Task: estimate the MACE-MPA-0 (machine-learned potential) result for orthorhombic TaNbWC₃ in Imm2, #44.
Answer: atomic volume 11.1 Å^3/atom

Task: estimate the RPBE result for YCu4In in F-43m.
Answer: atomic volume 16.3 Å^3/atom

Q: What does MACE-MPA-0 (machine-learned potential) give for tetragonal TiSi₃O₈ in I4̄2d, #122 (I4̄-ordered)?
A: The atomic volume is 18.8 Å^3/atom.

Task: estimate the PET-OMat-S+D3(BJ) (machine-learned potential) result for trigonal ordered In₀.₂₅Ga₀.₇₅Te₀.₂₅Se₀.₇₅ in P3m1, #156 ((0001)-plane biaxial strain: +2%).
Answer: atomic volume 27.6 Å^3/atom

Q: What does PBEsol give for orthorhombic Rb₂SnAs₂ in Ibam, #72?
A: The atomic volume is 35.9 Å^3/atom.
Experiment gives it a volume of 36.15 Å³/atom (diffraction).

Q: What does PBEsol give for rhombohedral Ru₂Cu₃ in R3̄m, #166 ((0001)-plane biaxial strain: -0.5%)?
A: The atomic volume is 12.4 Å^3/atom.

Q: What does PBE give for YScInN3 in I4mm (-2% biaxial strain in the (100) plane)?
A: The atomic volume is 12.8 Å^3/atom.

Task: estimate the r2SCAN+D3(BJ) result for trigonal Bi₅AsSe₄Te₅ in P3m1, #156.
Answer: atomic volume 31.0 Å^3/atom

Q: What does PBE give for CuInO2 in R3m (-0.75% uniaxial strain along [11-20])?
A: The atomic volume is 14.3 Å^3/atom.
Measurements on unstrained CuInO2 (R-3m) find a volume of 13.60 Å³/atom (diffraction).

Q: What does PET-OMAD-S (machine-learned potential) give for orthorhombic HgZnPI in Pmm2, #25 ((001)-plane biaxial strain: +1%)?
A: The atomic volume is 28.2 Å^3/atom.

Task: estimate the PBE+U result for trigonal BaSrPbSnO₆ in P3m1, #156.
Answer: atomic volume 18.6 Å^3/atom

Q: What does SevenNet-l3i5 (machine-learned potential) give for orthorhombic KFeHf₂O₆ in Amm2, #38?
A: The atomic volume is 14.0 Å^3/atom.

Q: What does Stillinger-Weber (force field) give for monoclinic Cd₃Hg₃SeTe₅ in Cm, #8?
A: The atomic volume is 32.9 Å^3/atom.

Q: What does SevenNet-0 (machine-learned potential) give for HfTi3O8 in P-4m2?
A: The atomic volume is 10.4 Å^3/atom.

Task: estimate the PBEsol result for rhombohedral Na₂SiMoO₆ in R3̄, #148.
Answer: atomic volume 9.9 Å^3/atom

Q: What does SevenNet-l3i5 (machine-learned potential) give for GdNiO3 in Pm-3m (at 3 GPa)?
A: The atomic volume is 10.7 Å^3/atom.

Task: estimate the SevenNet-0 (machine-learned potential) result for orthorhombic ordered Si₀.₅Ge₀.₅ in Imm2, #44.
Answer: atomic volume 21.8 Å^3/atom

Task: estimate the PET-OMat-S+D3(BJ) (machine-learned potential) result for cubic perovskite AlBiO3 in Pm-3m (at 2.5 GPa).
Answer: atomic volume 10.5 Å^3/atom

Task: estimate the PET-OMat-S (machine-learned potential) result for KAgBr3 in R3c.
Answer: atomic volume 31.1 Å^3/atom

Task: estimate the r2SCAN result for tetragonal SiS₂ in I4̄2d, #122 ((001)-plane biaxial strain: -0.75%).
Answer: atomic volume 22.1 Å^3/atom
In experiments on unstrained SiS2 (I-42d), the volume is 21.34 Å³/atom (diffraction).

Q: What does r2SCAN give for tetragonal Ba₂RuNbO₆ in P4/mmm, #123 (pressure: 1.5 GPa) (remark: doubtful)?
A: The atomic volume is 13.3 Å^3/atom.

Q: What does r2SCAN+D3(BJ)-ATM give for SnTiNb2S8 in P3m1?
A: The atomic volume is 20.4 Å^3/atom.

Task: estimate the LDA result for rhombohedral AlPN₂ in R3m, #160.
Answer: atomic volume 10.1 Å^3/atom

Q: What does r2SCAN give for GeSiO4 in Cmmm (+2.4% uniaxial strain along [100])?
A: The atomic volume is 8.7 Å^3/atom.

Q: What does PET-OMat-S (machine-learned potential) give for orthorhombic Ge₂SnSe₂Te in Imm2, #44?
A: The atomic volume is 26.8 Å^3/atom.

Task: estimate the PBEsol result for hexagonal WN in P6₃mc, #186.
Answer: atomic volume 10.0 Å^3/atom
When WN (P-6m2) is measured, the volume is 10.23 Å³/atom (diffraction).

Task: estimate the PBE+rVV10L result for trigonal WSTe in P3m1, #156.
Answer: atomic volume 21.8 Å^3/atom

Q: What does PET-OMat-S (machine-learned potential) give for Pb4SnS4Te in R3m (+1.5% uniaxial strain along [010])?
A: The atomic volume is 28.3 Å^3/atom.

Task: estimate the SevenNet-0 (machine-learned potential) result for trigonal ordered BeZnS₁.₅Se₀.₅ in P3m1, #156.
Answer: atomic volume 18.2 Å^3/atom

Task: estimate the PBE+D3(BJ) result for trigonal ZrSnS₃Se in P3m1, #156 (uniaxial strain ε = -0.75% along [11̄00]).
Answer: atomic volume 22.6 Å^3/atom

Q: What does MACE-MPA-0 (machine-learned potential) give for trigonal CdCuO₂ in P3m1, #156?
A: The atomic volume is 14.2 Å^3/atom.

Task: estimate the PBEsol result for orthorhombic SnWO₅ in Pmn2₁, #31 (pressure: 6 GPa).
Answer: atomic volume 13.6 Å^3/atom